Calculated properties

Sc4RuCuAgGa (R-3m), 2 + 2 superlattice | PBEsol | volume: 17.4 Å³ per atom
zinc-blende aluminum nitride | LDA | volume: 10.2 Å³ per atom; vs experiment: AlN (P63mc): volume 10.43 Å³/atom (diffraction)
orthorhombic Mo2Pd3Au3 (Pmmn), 2 + 2 superlattice | PBEsol | volume: 15.5 Å³ per atom
BaSrO4 (C2/m), 1 + 1 superlattice | AM05 | volume: 15.3 Å³ per atom
rhombohedral Sc3C (R-3m) | PET-OMat-S (machine-learned potential) | volume: 19.8 Å³ per atom
tetragonal CrCoCuIn (P4/nmm), 1 + 1 superlattice | BEEF-vdW | volume: 14.6 Å³ per atom
triclinic RbHSO3 (P-1) | HSE06 | volume: 15.7 Å³ per atom
Sr4SeSTe2 (Pmm2) | HSE06 | volume: 33.3 Å³ per atom
rhombohedral PdZnO2 (R-3m) | PBEsol | volume: 11.4 Å³ per atom
hexagonal Rh3Fe (P6_3/mmc) | PBEsol | volume: 13.1 Å³ per atom
orthorhombic tantalum disilicide (TaSi2) (Pnma) | PBEsol | volume: 15.1 Å³ per atom; vs experiment: TaSi2 (P6422): volume 14.47 Å³/atom (diffraction)
orthorhombic ZrTiNi2Pd2 (Cmm2), 2 + 2 superlattice | PBEsol | volume: 14.5 Å³ per atom